Simulation summary

- Ni4MgAs3 in Imm2, no. 44: r2SCAN+rVV10 density 7.15 g/cm³, cohesive energy 4.21 eV/atom, states at Fermi level 0.354 per eV per atom
- HoOF in R-3m, no. 166: r2SCAN+rVV10 energy of formation -4.3 eV/atom; vs observed: formation enthalpy = -1220 kJ/mol (powder, 298 K, oxide melt drop solution calorimetry)
- Ni2Fe4V5Sc2Sb7 in I-4m2, no. 119: DFT (PBEsol) volume 17 Å³/atom
- MnCrTiC in P4/nmm, no. 129, (112) slab: r2SCAN meta-GGA surface energy 2.2 J/m2
- thiospinel Co2NiS4: r2SCAN meta-GGA energy of formation -0.5 eV/atom
- WTiB2 in I41md, no. 109: r2SCAN meta-GGA bulk modulus 295 GPa
- thiospinel Ti2MgS4, double counting: fixed, bands: pbesol, kelvin: 600: PBEsol+DMFT at 600 K with a fixed double counting, paramagnetic paramagnet's gap by DMFT 0.0 eV, mass enhancement by DMFT 1.85, electronic heat capacity coefficient γ by DMFT, per formula unit 36.7 mJ/(mol K²), paramagnet's largest lasting local moment along one axis by DMFT 0.64 μB, largest instantaneous local moment along one axis by DMFT 1.54 μB
- GeSe2S in P21/c, no. 14: HSE06 with spin-orbit coupling calculated band gap 2.5 eV